DFT results

crystal, space group, case, functional, remark, volume [Å^3/atom], expt.
monoclinic InBi2O4F, C2/m, +0.8% (001) biaxial strain, DFT (r2SCAN), -, 14, -
Ta3Mo4, I4mm, -, DFT (PBEsol), -, 16, -
Li6Si, R-3m, -, DFT (PBEsol), -, 16, -
rhombohedral BiIn5Au6, R32, uniaxially strained by +3% along [1-100], DFT (r2SCAN), -, 23, -
HfZr2S3Se3, Cm, +0.8% biaxial strain in the (001) plane, rev-vdW-DF2, -, 24, -
trigonal SnMnCl6, P312, -, DFT (PBEsol), not the ground state, 23, -
monoclinic SnGa2Sc2O8, C2/m, -, DFT (r2SCAN), -, 12, -
rhombohedral copper(II) oxide, R3m, -, DFT (r2SCAN), -, 11, CuO (C2/c): volume 9.85 Å³/atom (diffraction)
tetragonal In3PAs2, I-4m2, -, hybrid DFT (HSE06), -, 27, -
trigonal SnGe2SeTe2, P-3m1, -, DFT (PBEsol), -, 26, -
orthorhombic ZnAu2Mg3, Cmmm, uniaxially strained by -1% along [010], SevenNet-l3i5 (machine-learned potential), -, 18, -
tetragonal AlZn3Pt4, I4/mmm, -, DFT (r2SCAN), -, 14, -
rhombohedral AgMg2O6I, R3, -, DFT (PBEsol), -, 11, -
orthorhombic Hf2Mg2SbAs, Cmcm, +0.5% (001) biaxial strain, DFT (r2SCAN), -, 22, -